First-principles data

CsCuO (No. 63), fluorine on the oxygen site, 12.5% F-doped by HSE06 -> calculated gap between filled and empty levels 1.205 eV, net spin moment of the cell 1 μB, largest spin moment on one atom 0.215 μB
MoSSe (No. 8) by r2SCAN+D3(BJ) -> calculated band gap 0.92 eV [experiment: MoSSe (P3m1): optical gap = 1.78 eV (film, 1 layer, 0 K, photoluminescence of the neutral exciton)]
ordered K1.5Na0.5BaSnO4 (No. 1) by HSE06@PBE -> calculated band gap 3.20 eV
H4K2NP (No. 6) by PBE -> electron effective mass 0.44 m_e
Heusler Ag2LiSn(110) slab, d_slab = 4.6 Å by PBEsol -> work function 4.01 eV
Ge3Si (P3m1), neutral Ge vacancy (site 5 of 9), 36-atom cell, Ge-rich by r2SCAN (remark: doubtful: it includes the strain energy of another functional's geometry) -> formation energy 3.17 eV
CdHgS3Zn(010) slab (No. 44), d_slab = 5.9 Å by PBE0@PBE -> calculated smallest direct gap 3.123 eV
HfTe2 (No. 164), neutral interstitial hydrogen, 27 atoms/cell by PBE+D3(BJ) -> largest shift of a host atom 0.295 Å
Hg2Te3Zn (No. 44) by HSE06 -> calculated band gap 0.58 eV
BScSe3(100) slab (No. 119), d_slab = 3.6 Å by LDA (remark: doubtful: it includes the strain energy of another functional's geometry) -> surface energy 0.58 J/m2
Ge2SiP3 (Cm) by SevenNet-l3i5+D3(BJ) (machine-learned potential) (remark: without LO-TO splitting) -> highest zone-center phonon 465 cm-1
PbCl2-type CaF2(010) slab, d_slab = 7.1 Å by HSEsol -> ionization potential 9.53 eV [experiment: CaF2 (Fm-3m): ionisation energy = 11.96 eV (printed as work function, counted from valence band top)]
MoReS4 (No. 12), sheet, 2 layers thick by LDA -> work function 4.68 eV
In (Fm-3m) by BLYP -> density of states within about 0.2 eV of the Fermi level 0.527 states/eV per atom, mean Fermi velocity 11.89 10⁵ m/s
NbWS3Se (P3m1) by LDA (remark: doubtful) -> density of states within about 0.4 eV of the Fermi level 0.387 states/eV per atom
Sn2GeSi (P3m1), neutral Ge vacancy (next to 4 Si), 32-atom cell, from the pure elements by PBEsol -> formation energy 1.51 eV